PBEsol gives ZnHfF6 (Fm-3m) (-2.4% biaxial strain in the (110) plane) a calculated minimum direct band gap of 6.631 eV.
PBE predicts that zinc-blende CdS (F-43m) (at 1 GPa) has a V/N of 25.6 Å³/atom. In experiments on CdS (F-43m) at ambient pressure, the volume is 24.81 Å³/atom (diffraction).
PBE predicts that AuTe2Cl (Cmcm, No. 63) (-0.5% uniaxial strain along [100]) has a unit-cell parameter a of 4.095 Å, a unit cell dimension b of 12.54 Å, a cell parameter along the c axis of 8.801 Å, a density ρ of 7.165 g/cc, a mean distance to the closest neighbouring atom of 2.845 Å and a minimum first-shell coordination distance d_min of Cl of 3.241 Å. When AuTe2Cl (Cmcm) is measured, a = 4.02, b = 11.867, c = 8.773 Å (diffraction, on the paper's own axes).
WC predicts that antiperovskite Cr3PtN (spins ferromagnetic) has an electronic density of states near the Fermi level (within about 0.4 eV) of 1.306 states/eV per atom, a spin polarisation of the electronic states near the Fermi level of 1.14 % and a largest local spin magnetic moment μ_spin of 0.150 μ_B.